DFT results

* wurtzite ZnTe [P6_3mc]: PET-OMAD-S (machine-learned potential) mean atomic volume 28.0 Å3/atom [lab value: volume = 27.59 Å³/atom (diffraction)]
* Ta2NbCN2 [Pm], +1.5% uniaxial strain along [010]: PBE mean atomic volume 11.9 Å3/atom
* Zr2AuCuSi4 [P-4m2]: PET-MAD-S 1.6 (machine-learned potential) mean atomic volume 16.3 Å3/atom
* NaLaScNbO6 [C2/m]: r²SCAN mean atomic volume 12.8 Å3/atom
* TaWCN [R3m], +1.5% uniaxial strain along [0001]: PBEsol mean atomic volume 10.7 Å3/atom
* Li2GaAlO4 [C2221], +2% biaxial strain in the (001) plane: PBE mean atomic volume 11.4 Å3/atom
* Ge2C [Imma]: PET-MAD-S 1.6 (machine-learned potential) mean atomic volume 15.2 Å3/atom
* Sn2Zn2Se3Te [P4/mmm]: r²SCAN mean atomic volume 24.2 Å3/atom